formula, symmetry, case, method, cell volume per atom [A^3/atom], lab value
Rh2SbAsSe2, "P21, No. 4", -, SevenNet-l3i5+D3(BJ) (machine-learned potential), 19, -
LaYCo, "Immm, No. 71", -, HSE, 26, -
NiB, Cmcm, -3% uniaxial strain along [010], GGA-PBEsol, 8, unstrained NiB (Cmcm): volume = 8.02 Å³/atom (diffraction)
MgTi2O5, Cmcm, -, r²SCAN, 13, volume = 11.37 Å³/atom (diffraction)
HfSi5C6, "R3, No. 146", "biaxial ε∥ = -1.5%, (0001) plane", GFN1-xTB (tight binding), 12, -
Ti3MoC4, "R-3m, No. 166", -, HSE, 10, -
NbRu5, "P-62m, No. 189", -, MS0, 14, -
CaY2SnO6, "R3, No. 146", -, r²SCAN, 14, -
MoN2F4, P-1, -0.8% uniaxial strain along [100], rVV10, 16, -
NaBiSe2, "R-3m, No. 166", -, MACE-MPA-0 (machine-learned potential), 28, -
Lu2SnN, R-3m, -, rev-vdW-DF2, 19, -
BaO, "P63/mmc, No. 194", -, vdW-DF2, 27, -
SrCaHf2O6, "Imm2, No. 44", -, HSE, 13, -
Ir, "R-3m, No. 166", -, HSE, 14, Ir (Fm-3m): volume = 14.15 Å³/atom (diffraction)
hexagonal ZrO, -, -, LAK, 13, ZrO (Fm-3m): volume = 12.33 Å³/atom (diffraction)
half-Heusler MgCuSb, "F-43m, No. 216", -, HSE, 20, volume = 19.55 Å³/atom (diffraction)